When Bi2S2Se [R-3m] (-0.8% uniaxial strain along [1-100]) is calculated with rVV10, the average volume per atom is 27.8 A^3/atom.
When Sn6As5P [Cm] is calculated with r²SCAN+rVV10 (remark: doubtful: the gap is so narrow that the bands may be inverted), the conduction-band effective mass is 0.08 m0.
When KAsF4 [C2] ((001)-plane biaxial strain: +1.5%) is calculated with QSGW, the calculated band gap Eg is 9.64 eV.
We ran hybrid DFT (HSE06) on MgGa2Si2 [I4/mmm] (using the MgGa2Al2 cell parameters) and found that its density of electronic states g(E) within roughly 0.2 eV on either side of the Fermi level is 0.402 states/eV per atom.
When Sc2GeTe [R3m] is calculated with hybrid DFT (HSE06), the density of electronic states g(E) within roughly 0.2 eV on either side of the Fermi level is 0.118 states/eV per atom.
We ran DFT (PBEsol) on Co2C [Pnnm] and found that its density of electronic states g(E) within roughly 0.2 eV on either side of the Fermi level is 0.929 states/eV per atom.
We ran rVV10 on WSnMo2S8 [P-6m2] and found that its elastic stiffness coefficient c33 is 53.71 GPa, its elastic stiffness coefficient c44 is 2.50 GPa and its Poisson's ratio (Voigt–Reuss–Hill average) is 0.326.
We ran hybrid DFT (HSE06) on La2TiInO6 [R-3] and found that its maximum site-projected spin moment is 0.729 μB.
We ran hybrid DFT (HSE06) on beta1-Cu3Al ((111)-plane biaxial strain: +1%) and found that its average volume per atom is 12.7 A^3/atom.
When TiNbAlN [P-6m2] is calculated with DFT (PBEsol), the formation enthalpy is -1.08 eV/atom.
When Ir2ZnGe [P4/mmm] is calculated with DFT (PBEsol), the elastic stiffness coefficient c33 is 277.8 GPa, the elastic stiffness coefficient c44 is 64.78 GPa, the ħω_p (directional average) is 4.951 eV, the Drude ħω_p (ab-plane component) is 5.204 eV, the unscreened plasma frequency along c is 4.404 eV and the product of resistivity and electron mean free path, averaged over directions is 17.24 10⁻¹⁶ Ω m².
When RbNaZrF6 [P312] is calculated with PET-MAD-S 1.6 (machine-learned potential), the K0 is 23 GPa.
When NbNi3 [Pm-3n] is calculated with hybrid DFT (HSE06), the average volume per atom is 12.2 A^3/atom. When NbNi3 (Pmmn) is measured, the volume is 12.44 Å³/atom (diffraction).
We ran DFT (r2SCAN) on La2CdCuSi2 [P-6m2] and found that its formation enthalpy is -0.60 eV/atom.
When NbNi2Ag [P4/mmm] is calculated with DFT (PBEsol), the Debye temperature (elastic) is 320.1 K.
When Ag3PS4 [P-43m] ((111)-plane biaxial strain: +1.5%) is calculated with CAM-B3LYP, the average volume per atom is 22.9 A^3/atom. As measured, unstrained Ag3PS4 (Pmn21) has a volume of 21.32 Å³/atom (diffraction).
We ran MACE-MPA-0 (machine-learned potential) on V3In [Pm-3n] and found that its lowest optical phonon frequency at Γ (imaginary shown as negative) is 48.67 cm^-1.
When Ag2Au2TeSe [Cmm2] is calculated with rVV10, the K0 is 28 GPa.
When Rb2CdO2 [Ibam] (using the Rb2ZnO2 cell parameters) is calculated with DFT (PBEsol), the lowest optical phonon frequency at Γ (imaginary shown as negative) is 45.84 cm^-1, the average ε∞ is 3.795 and the directionally averaged long-wavelength refractive index is 1.948.
We ran hybrid DFT (HSE06) on Rb3AuC4N4 [R3c] (remark: doubtful: the cell isn't fully relaxed) and found that its K0 is 14 GPa.
When NaAlS2 [R-3m] is calculated with MACE-MPA-0 (machine-learned potential), the arithmetic mean of the Voigt and Reuss shear moduli is 38.76 GPa, the isotropic Young's modulus in the Voigt–Reuss–Hill (VRH) scheme is 95.67 GPa, the elastic stiffness coefficient c11 is 139.8 GPa, the elastic stiffness coefficient c12 is 49.46 GPa, the elastic stiffness coefficient c13 is 20.93 GPa and the elastic stiffness coefficient c33 is 95.46 GPa.
When Li3PSe4 [I-42m] is calculated with LDA+U, the average volume per atom is 21.4 A^3/atom.
We ran DFT (r2SCAN) on BaCaBiBr [R-3m] (remark: doubtful: two programs disagree under PBEsol) and found that its orientationally averaged effective hole mass (harmonic average) is 1.521 m0.
We ran r²SCAN+D3(BJ) on NbSnS2Se2 [P-6m2] and found that its density of electronic states g(E) within roughly 0.2 eV on either side of the Fermi level is 0.607 states/eV per atom.
We ran HISS on Au3NbSe2STe [Cm] and found that its longitudinal sound velocity vl (polycrystalline) is 2.800 km s⁻¹, its shear sound speed (polycrystalline) is 1.595 km s⁻¹ and its Debye temperature (elastic) is 173.5 K.
We ran GLLB-SC on TaGaSeCl4 [C2] (-1% [100] uniaxial strain) and found that its calculated band gap Eg is 2.54 eV.
When HfRhCuSi2 [I-4m2] is calculated with AM05, the density of electronic states g(E) within roughly 0.2 eV on either side of the Fermi level is 0.418 states/eV per atom.
When HfTiSe2Te2 [P-3m1] is calculated with HSE06+D3(BJ), the calculated band gap Eg is 0.00 eV.
When CaAuCuSi2 [I-4m2] is calculated with MACE-MPA-0 (machine-learned potential) (remark: without LO-TO splitting), the highest optical phonon frequency at Γ is 408 cm^-1.
When Cs2TeO3 [P321] is calculated with DFT (r2SCAN), the static dielectric constant ε0 is 8.5.
When cristobalite-type GeO2 [P4_12_12] ((110)-plane biaxial strain: +3%) is calculated with hybrid DFT (HSE06), the calculated Eg^dir is 5.453 eV. Measurements on unstrained GeO2 (rutile, P42/mnm) find a band gap of 4.68 eV (10 K, optical absorption).
When Ta2NbN3 [Ima2] is calculated with DFT (PBEsol), the formation enthalpy is -1.34 eV/atom.